First-principles data

| formula | space group | case | functional | remark | theoretical band gap [eV] | experiment |
|---|---|---|---|---|---|---|
| cubic TiSrO3 | #221 | - | PBE0 | - | 4.01 | band gap = 3.2 eV (298 K) |
| Bi3TeSe2 | #164 | biaxially strained by +1.5% in the (0001) plane | PBE+D3(BJ) | - | 0.00 | - |
| orthorhombic SiSe2 | - | biaxially strained by +1.5% in the (001) plane | HSE06@PBE | - | 2.70 | unstrained SiSe2 (phase not stated): band gap = 2.4 eV |
| AlGaIn2O6 | #8 | biaxially strained by -1% in the (001) plane | DFT-PBEsol | - | 1.43 | - |
| Al2InGa3As6 | P31m | +1.6% biaxial strain in the (0001) plane, other dimensions held | HSE06@PBE | - | 0.94 | - |
| AlCo2W | #225 | AFM stacking of FM (111) layers | DFT-PBE | - | 0.00 | - |
| AlGaN2 | #156 | - | HSE06@PBE | - | 3.97 | - |
| SnGe3Se4 | #6 | - | GW (G₀W₀@PBE) | - | 0.83 | - |
| ZnO | P42/mnm | - | HSE06@PBE | - | 2.49 | ZnO (P63mc): band gap = 3.37 eV (powder, 10 K, photoluminescence) |
| NbAlO4 | #115 | using the ScNbO4 cell parameters | DFT-PBEsol | - | 1.81 | - |
| NbN | #186 | - | DFT-r2SCAN | - | 0.00 | NbN (phase not stated): band gap = 0 eV (a metal, no gap) |
| NiTiSi2 | #123 | biaxially strained by -3% in the (001) plane | DFT-PBEsol | - | 0.00 | - |
| Sn2ReTaS8 | #25 | - | r2SCAN+rVV10 | - | 0.00 | - |
| MoTiHf2N4 | #99 | P = 6 GPa | DFT-PBEsol | - | 0.00 | - |
| rock-salt CaS | #225 | - | DFT (LDA) | - | 2.18 | band gap = 4.4 eV (indirect) |
| NbP | #109 | P = 6 GPa | DFT-HSE06 | doubtful: the step to a band edge, which was taken from another method's bands, may not hold here | 0.00 | NbP (I41md) at ambient pressure: band gap = 0 eV (a metal, no gap) |
| SnHfO4 | #123 | - | DFT-r2SCAN | - | 1.44 | - |
| Cu2CaBaSi2 | #25 | - | DFT-PBEsol | - | 0.00 | - |
| Pb2GaNbO6 | P4/mmm | -0.5% biaxial strain in the (100) plane | HSE06@PBE | - | 2.66 | - |
| BiPtRhLi | #216 | P = 3 GPa | DFT-PBEsol | - | 0.00 | - |
| Al2ScIn3N6 | #157 | uniaxially strained by -0.8% along [11-20] | DFT-PBE | - | 1.22 | - |
| ZrHfS4 | #164 | biaxially strained by -0.8% in the (0001) plane | HSEsol | - | 1.36 | - |
| rock-salt RbCl | - | biaxially strained by -1.5% in the (001) plane | DFT-PBE | - | 4.91 | unstrained RbCl (Fm-3m): band gap = 8.5 eV |
| Te2MoO9 | #65 | - | HSE06@PBE | - | 1.48 | - |